Computed values

When ZnLi (Cmmm, no. 65) is calculated with PBEsol, the mass density is 4.145 g/cc and the average distance from each atom to its closest neighbor is 2.664 Å.
We ran PBE+D3 on cubic perovskite potassium magnesium hydride (+1.5% isotropic strain within the (001) plane) and found that its energy difference ΔE with respect to the unstrained lattice is 1.338 meV/atom and its mean in-plane normal stress in the tension-positive convention is 1.070 GPa.
When Hf<sub>2</sub>SrPbO<sub>6</sub> (P4/mmm, no. 123) (at 3 GPa) is calculated with PBE, the C<sub>44</sub> is 77.64 GPa.
When ordered In<sub>0.5</sub>Ga<sub>0.5</sub>Te (I222, no. 23) (+2% isotropic strain within the (010) plane) is calculated with PBE, the energy difference ΔE with respect to the unstrained lattice is 2.811 meV/atom and the mean in-plane normal stress in the tension-positive convention is 0.767 GPa.
We ran PBE+D3(BJ) on ruthenium diselenide (P-3m1, no. 164) and found that its density of states within about 0.2 eV of the Fermi energy is 1.216 states/eV per atom, its average band velocity magnitude at E<sub>F</sub> is 2.940 10⁵ m/s, its VRH shear modulus G is 19.17 GPa, its isotropic Young's modulus in the Voigt–Reuss–Hill (VRH) scheme is 52.74 GPa, its ΔE relative to the pyrite structure is 321.3 meV/atom and its polycrystalline Poisson's ratio ν (Hill average) is 0.376.
When Ni<sub>2</sub>CoFe<sub>3</sub> (P4/mmm, no. 123) (+2% isotropic strain within the (001) plane) is calculated with PBE, the magnetic moment is 1.8 Bohr magnetons per atom.
We ran PET-MAD-S 1.6 (machine-learned potential) on GeSi2 (Cm) (+1% uniaxial strain along [100]) and found that its energy difference ΔE with respect to the unstrained lattice is 0.845 meV/atom and its applied uniaxial stress (σ > 0 for tension) is 1.322 GPa.
When scandium orthoaluminate (P3m1, no. 156) (at 10 GPa) is calculated with PBE, the average volume per atom is 10 Å^3/atom. In experiments on ScAlO3 (Pnma) at ambient pressure, the volume is 9.30 Å³/atom (293 K, diffraction).
We ran rev-vdW-DF2 on InB<sub>3</sub>N<sub>4</sub> (Pmm2, no. 25) and found that its mass density is 3.699 g/cc, its average distance from each atom to its closest neighbor is 1.526 Å, its a is 2.690 Å, its lattice parameter b is 6.613 Å, its lattice parameter c is 5.130 Å and its average distance from the In site to its 3 nearest neighbors is 1.889 Å.
When Sn<sub>3</sub>CaBa<sub>2</sub>O<sub>9</sub> (P4/mmm, no. 123) is calculated with PBE, the E<sub>f</sub> is -2.1 eV per atom.
When zinc-blende aluminum monophosphide (at 6 GPa) is calculated with r2SCAN+D3(BJ), the calculated direct band gap is 4.104 eV. When AlP (F-43m) at ambient pressure is measured, the smallest direct gap is 3.62 eV.
When copper monoxide (P4<sub>2</sub>/mmc, no. 131) (-1.5% isotropic strain within the (001) plane) is calculated with PBE, the density of states within about 0.2 eV of the Fermi energy is 0.562 states/eV per atom, the average band velocity magnitude at E<sub>F</sub> is 2.955 10⁵ m/s, the energy difference ΔE with respect to the unstrained lattice is 3.956 meV/atom and the mean in-plane normal stress in the tension-positive convention is -2.852 GPa.